DFT results

With HSE06, we obtain for Pb2GeTe2F2 (P-4m2) a calculated band gap of 0.30 eV.
In experiments on In0.75Ga0.25P (P63mc), the band gap is 1.6 eV (nanostructure, 10 K, photoluminescence assigned to band-to-band emission). With HISS, we obtain for In$_3$GaP$_4$ (No. 115) a calculated band gap of 1.92 eV.
With vdW-DF2, we obtain for BaCaCuAg (No. 38) (in the unit cell of BaCaAuAg) a calculated band gap of 0.00 eV.
With HSE06, we obtain for Au4SnSb (P4mm) (remark: doubtful: it relaxed to a cell whose proportions differ from the given one's by over 8%) a calculated band gap of 0.00 eV.
Calculations on Be2CdSe2Te (Cmc21) with DSH yield a calculated band gap of 2.87 eV.
With OFR2, we obtain for Y2Pt2Zn (Immm) a calculated band gap of 0.00 eV.
Calculations on Sc$_2$ZnIn (No. 123) (under +4.5% shear between [100] and [001]) with PBEsol yield a calculated band gap of 0.00 eV.
In experiments on unstrained V2O3 (C2/c), the band gap is 0.6 eV (at an unstated temperature). With HSE06, we obtain for corundum-type V$_2$O$_3$ ((10$\bar{1}$0)-plane biaxial strain: -2.4%) (remark: doubtful) a calculated band gap of 1.16 eV.